DFT results

crystal & space group & case & functional & remark & formation energy [eV per atom] & expt. \\
\hline
Ba2RbP5O15 & Pc & - & HSE06 & - & -2.59 & - \\
Nb2CuTl3Se12 & P2_1/c & - & RPBE & it relaxed far from the starting structure & -0.46 & - \\
spinel ZnFe2O4 & Fd-3m & - & PBE+D3 & - & -1.27 & formation enthalpy -1169.4 kJ/mol \\
D03 GaFe3 & Fm-3m & - & HSE06+D3 & - & -0.10 & - \\
antifluorite Li2Te & - & - & r2SCAN+rVV10, corrected for spin-orbit coupling & - & -1.17 & formation enthalpy -85 kcal/mol (298 K) \\
CrCl2 & Pnnm & - & B3LYP & - & -1.51 & formation enthalpy -1.37 eV/atom (orthorhombic, 298 K) \\
Sn3Y5 & P6_3/mcm & - & RPBE & - & -0.74 & formation enthalpy -582.4 kJ/mol, or -0.7545 eV/atom (calorimetry) \\
Sc2Cu2Sr3O5S2 & I4/mmm & - & optB88-vdW & - & -2.66 & - \\
PbAlO4B & Pnma & - & r2SCAN & - & -2.53 & - \\
CoF2 & P42/mnm & - & PBE0 & - & -2.54 & formation enthalpy -692 kJ/mol, or -2.391 eV/atom (single crystal, 298 K) \\
CsCl-type RuZr & - & - & MS2 & - & -0.70 & formation enthalpy -137 kJ/mol, or -0.712 eV/atom (calorimetry) \\
YNiSi3 & Cmmm & - & revPBE+D3 & - & -0.81 & - \\
SrGe2 & P-3m1 & - & PBE & - & -0.50 & - \\
sulvanite-type NbCu3Se4 & - & - & r2SCAN+rVV10 & - & -0.58 & - \\
CeB6 & Pm-3m & - & PBEsol & - & -0.50 & formation enthalpy -81 kcal/mol (298 K) \\
geikielite (TiMgO3) & R-3 & - & PBE & - & -2.95 & formation enthalpy -1576.2 kJ/mol, or -3.2672 eV/atom \\
AlLa & Cmcm & - & vdW-DF3-opt2 & - & -0.43 & - \\
Rb3Ti3O20P5 & Pca2_1 & - & PBE & - & -2.53 & - \\
NbI5 & P-1 & - & RPBE & it relaxed far from the starting structure & -0.47 & NbI5 (phase not stated): formation enthalpy -268.6 kJ/mol (298 K) \\
CrB-type PdZr & - & with r2SCAN cell and atomic positions & RPA & from hcp Zr & -0.68 & PdZr (Cm): formation enthalpy -122.6 kJ/mol, or -0.6353 eV/atom (high-temperature mixing calorimetry at 1400 K) \\
SnGeS3 & P2_1/c & - & r2SCAN & - & -0.45 & - \\
Ba3Dy2P4S16 & Pbcn & - & PBEsol & - & -1.22 & - \\
Ta2Rb3AsS11 & Cc & - & r2SCAN+D3 & - & -1.00 & - \\
Al3Na5F14 & P4/mnc & - & r2SCAN+rVV10 & - & -3.55 & formation enthalpy -7581.4 kJ/mol (chiolite, single crystal, 298.15 K, solid-electrolyte emf) \\